r2SCAN meta-GGA run on Na1 P2 S6 Sb1 (space group P21, No. 4) finished: formation energy per atom = -0.52 eV per atom
r2SCAN meta-GGA run on Ti3Al (space group P63/mmc) finished: formation energy per atom = -0.30 eV per atom [lab value: formation enthalpy = -101.2 kJ/mol (from fcc Al and alpha-Ti)]
r2SCAN meta-GGA run on B4 Dy1 Fe1 (space group P4/mmm, No. 123) finished: formation energy per atom = -0.48 eV per atom
HSE06+D3 run on Ag2MgSiS4 (space group I-4) finished: formation energy per atom = -0.77 eV per atom
r2SCAN+rVV10 run on Ge1 Sn3 (space group P-4m2, No. 115) finished: formation energy per atom = 0.04 eV per atom
r2SCAN meta-GGA run on Li2 N3 Zr2 (space group R-3m, No. 166) finished: formation energy per atom = -1.48 eV per atom
r2SCAN+rVV10 run on Ca1 O4 S1 (space group I-42m, No. 121) finished: formation energy per atom = -2.43 eV per atom [lab value: Ca1 O4 S1 (Cmcm): formation enthalpy = -1434 kJ/mol (high-temperature oxide melt solution calorimetry)]
r2SCAN meta-GGA run on O6 W1 Y2 (space group P212121, No. 19) finished: formation energy per atom = -3.31 eV per atom [lab value: O6 W1 Y2 (P2/c): formation enthalpy = -2929 kJ/mol]